Computed values

Calculations on RbKHf4Sb4ON [P4/mmm] with r²SCAN yield a specific surface energy of the easiest face in its most favourable termination of 0.14 J/m2 and a work function of the most stable termination of the lowest-energy surface of 1.36 eV.

Calculations on BiScO4 [P2/c] with HSE yield a computed min. direct gap of 2.65 eV and a computed Eg^SOC of 2.67 eV.

Calculations on the (10-1) surface of PdIrO4 [P2/m] with r²SCAN yield a surface energy γ of 0.96 J/m2.

With r²SCAN, we obtain for SrAl2C2 [Pnma] a lowest E_f (antisite pair) of 4.14 eV.

Calculations on MgFe2O3 [P-1] with r2SCAN+U yield a magnetic moment per atom of 0.00 μ_B/atom.

With r²SCAN, we obtain for RuPdGa2 [Pmma] a bulk modulus K of 186 GPa.

With r2SCAN+U, we obtain for Ga3CrO6 [P2_1/m] a magnetic moment per atom of 0.00 μ_B/atom.

With r²SCAN, we obtain for the (102) surface of CuTl2Pb2 [P4bm] a surface energy γ of 0.39 J/m2.

Calculations on Ag2MnTeO6 [P-31c] with HSE06+D3 (remark: the magnetic order is undecided) yield a largest local moment of 2.59 μB, a saturation magnetic polarisation Js of 0.00 T and an energy of the lowest non-ferromagnetic order relative to the ferromagnetic state of -1 meV per magnetic atom.

With r²SCAN, we obtain for CaPdAl6(112) surface [P4/mmm] a surface energy γ of 1.20 J/m2.

With r2SCAN+U, we obtain for MgCo3Al8O16 [P-4m2] an average volume per atom of 9.5 A^3/atom.

Calculations on Li6Cd2ZnSi3Se12(010) surface [Pc] with band alignment (HSE06, as a correction to r2SCAN+rVV10) yield an energy difference EC − E(H⁺/H₂) at pH 7 (HSE06, vacuum scale) of 1.03 eV, an OER driving force of photogenerated holes at pH 7 from HSE06 of 1.33 eV and a HSE06 limiting driving force for water splitting at pH 7 on the most stable surface of 1.03 eV.

Calculations on Ta2FeRu3Al2 [P-4m2] with r²SCAN yield a bulk modulus K of 253 GPa.

With r²SCAN, we obtain for Dy7O9F3(3-1-21) surface [R3] (remark: may be polar) a surface energy γ of 1.06 J/m2.

Calculations on CaLa2Cu2Zn4 [Cmmm] with GGA-PBEsol yield an enthalpy of formation of -0.24 eV/atom.

With the RPA on formation and cohesion (on r2SCAN's orbitals), we obtain for Ta3N5 [Cmcm] a compound formation energy from RPA total energies of -1.06 eV/atom and a RPA cohesive energy of 7.07 eV/atom. In the lab, Ta3N5 (Cmcm) shows a formation enthalpy of -849.8 kJ/mol (powder, high-temperature oxide melt drop solution calorimetry).

With r²SCAN, we obtain for an oxygen interstitial in Nb5Sb4 [I4/m] a binding energy for single-O insertion of 2.74 eV, a partial atomic volume of a single added O atom of 7.8 Å³ and a ΔM_tot of the cell on adding one O atom of 0.00 μB.

Calculations on SrAgAsO4 [Cmcm] with an optimally tuned hybrid with spin-orbit coupling yield a computed band gap of 5.03 eV.

Calculations on Ni2GaSi3 [P4_2/mcm] with r²SCAN yield an average volume per atom of 13.3 A^3/atom.

Calculations on Hg5Cd5Te2S8 [P21] with r²SCAN yield a bulk modulus K of 54 GPa.

With HSE, we obtain for Mg27Te17Se6S4 [F-43m] a computed band gap of 2.71 eV.

Calculations on Sr15PtTi16O48 [I4mm] with r²SCAN yield a density of 5.23 g/cm^3, an energy above the convex hull of competing phases of 19 meV atom⁻¹ and a cohesive energy per atom of 6.40 eV/atom.

With r²SCAN, we obtain for FeNiAl2(211) surface [P4/mmm] a vacuum work function of 4.56 eV.

Calculations on In2GaAs3 [I-4m2] with r²SCAN yield a density of 5.47 g/cm^3, an energy above the convex hull of competing phases of 22 meV atom⁻¹ and a cohesive energy per atom of 3.10 eV/atom.